Simulation summary

Calculations on La6CoPb2 [Fm-3m] with r²SCAN yield an elastic shear modulus of 21 GPa and a Young's modulus E of 54 GPa. Calculations on hafnium tin carbide MAX phase [P6_3/mmc] with r2SCAN+rVV10 yield an elastic shear modulus of 96 GPa and a Young's modulus E of 238 GPa. Experimentally, it has a Young's modulus of 237 GPa. Calculations on δ′-dititanium nitride with r²SCAN yield an elastic shear modulus of 115 GPa and a Young's modulus E of 289 GPa. Calculations on tetragonal Ti2CuGa intermetallic [P4/mmm] with r²SCAN yield an elastic shear modulus of 66 GPa and a Young's modulus E of 169 GPa. Calculations on orthorhombic bismuth tantalate with r²SCAN yield an elastic shear modulus of 49 GPa and a Young's modulus E of 126 GPa. Calculations on BaIrGa6 [P4/mmm] with r²SCAN yield an elastic shear modulus of 37 GPa and a Young's modulus E of 96 GPa. Calculations on PrOs2Si2 [I4/mmm] with r²SCAN yield an elastic shear modulus of 94 GPa and a Young's modulus E of 233 GPa. Calculations on Mn3FeGe2 [Amm2] with r²SCAN yield an elastic shear modulus of 52 GPa and a Young's modulus E of 133 GPa. With r²SCAN, we obtain for Sc2C [P-3m1] an elastic shear modulus of 35 GPa and a Young's modulus E of 91 GPa. Calculations on orthorhombic CaLa2Bi2 intermetallic [Pnma] with r²SCAN yield an elastic shear modulus of 19 GPa and a Young's modulus E of 50 GPa. With r²SCAN, we obtain for B8 beryllium selenide an elastic shear modulus of 21 GPa and a Young's modulus E of 60 GPa. With r²SCAN, we obtain for orthorhombic zirconium palladium germanide (ZrPdGe) [Pnma] an elastic shear modulus of 83 GPa and a Young's modulus E of 212 GPa. With r²SCAN, we obtain for B2 HfCo [Pm-3m] an elastic shear modulus of 85 GPa and a Young's modulus E of 216 GPa. With r²SCAN, we obtain for orthorhombic Ni2Ir intermetallic [Cmcm] an elastic shear modulus of 111 GPa and a Young's modulus E of 287 GPa. With r2SCAN+rVV10, we obtain for zinc-blende CdS [F-43m] an elastic shear modulus of 16 GPa and a Young's modulus E of 44 GPa. In the lab, CdS (P63mc) shows a shear modulus of 15 GPa and a Young's modulus of 45 GPa. With r2SCAN+rVV10, we obtain for monoclinic Cs2GeO2Se [P2_1/m] an elastic shear modulus of 7 GPa and a Young's modulus E of 19 GPa.